[GAM] NaInH4 (Cmcm, No. 63) (remark: doubtful: it relaxed to a cell whose proportions differ from the given one's by over 8%): lowest ω_opt(Γ) (< 0 if imaginary) = 26.33 cm⁻¹, mean high-frequency relative permittivity = 2.708, long-wavelength index of refraction (isotropic average) = 1.645
[DFT-LDA] W8NbMo (P-1, No. 2), (001) in-plane biaxial strain of -1.5% (remark: doubtful): near-Fermi-level density of states (DOS, window half-width ≈ 0.2 eV) = 0.468 states/eV per atom
[evGW@r2SCAN] γ-gallium monoselenide, strained +4.5% in shear between [11-20] and [1-100]: calculated band-gap energy = 2.24 eV [measured: unstrained GaSe (R3m): band gap 2.01 eV (295 K, photoluminescence peak)]
[rVV10] RaIn2Br6 (R3, No. 146) (remark: without LO-TO splitting): ω_max(Γ) = 209 cm⁻¹